DFT results

Q: What does r²SCAN+D3 give for Hg7InS6Cl5 in P-1?
A: The E_f is -0.6 eV per atom.

Measurements on V2Zr (Fd-3m) find a = 7.438 Å (C15, X-ray diffraction).
Task: estimate the DFT-PBE result for C15 V2Zr.
Answer: a-axis length 7.352 angstrom

As measured, La2Zr2O7 (Fd-3m) has a bulk modulus of 171 GPa (pyrochlore, 298 K, value for fully dense material, ultrasonic pulse-echo).
Q: What does r²SCAN+D3 give for pyrochlore-type lanthanum zirconium oxide?
A: The bulk modulus B0 is 173 GPa.

When Fe2SiO4 (Pnma) is measured, the formation enthalpy is -1479.4 kJ/mol (298.15 K).
Task: estimate the rev-vdW-DF2 result for iron(II) orthosilicate olivine.
Answer: E_f -1.8 eV per atom

Measurements on Co3O4 (Fd-3m) find a bulk modulus of 190 GPa.
Task: estimate the PET-OMat, Reuss's bound at 300 K, on a structure that the potential relaxed and DFT didn't result for Co3O4 in Fd-3m.
Answer: bulk modulus B0 186 GPa

In the lab, Y5Pb3 (P63/mcm) shows a formation enthalpy of -0.672 eV per atom (give or take 0.037, by direct synthesis calorimetry).
Task: estimate the r²SCANh result for the Y-Pb compound Y5Pb3 in P6_3/mcm.
Answer: E_f -0.8 eV per atom

In experiments on NaI (Fm-3m), the bulk modulus is 14.5 GPa.
Task: estimate the hybrid DFT (HSE06) result for sodium iodide (NaI) in Fm-3m.
Answer: bulk modulus B0 16 GPa

In the lab, ZrSi (Pnma) shows a = 6.993, b = 3.784, c = 5.3 Å (powder, Debye-Scherrer XRD, on the paper's own axes).
Q: What does DFT (r2SCAN) give for FeB-type zirconium monosilicide?
A: The a-axis length is 7.010 angstrom, the b-axis length is 3.788 angstrom and the length of lattice vector c is 5.314 angstrom.